Computed values

| crystal | space group | case | functional | cell volume per atom [Å³/atom] | experiment |
|---|---|---|---|---|---|
| CdRh2O4 | Fd-3m | - | revPBE | 12.8 | - |
| SrSc<sub>2</sub>HfO<sub>6</sub> (strontium scandium hafnium oxide) | R32 | - | r²SCAN | 12.7 | - |
| Te | Pm-3m | starting from the R-3m structure | r²SCAN+D4 | 31.9 | Te (P3121): volume = 33.99 Å³/atom (diffraction) |
| WSe<sub>3</sub> (tungsten selenide) | Pm-3m | - | PBE+D3(BJ) | 29.6 | - |
| β-tin Si | I41/amd | - | PET-OMat-S (machine-learned potential) | 15.3 | Si (Fd-3m): volume = 20.02 Å³/atom (298 K, diffraction) |
| Ga2 In2 Se1 Te3 | Fmm2 | (100) in-plane biaxial strain of -3% | r²SCAN | 28.7 | - |
| FeB-type YNi | Pnma | +0.75% biaxial strain in the (100) plane | PBEsol | 19.4 | unstrained YNi (Pnma): volume = 20.34 Å³/atom (diffraction) |
| Al2 As1 P1 | R3m | ε_[0001] = -0.5%, uniaxial | MS2 | 21.6 | - |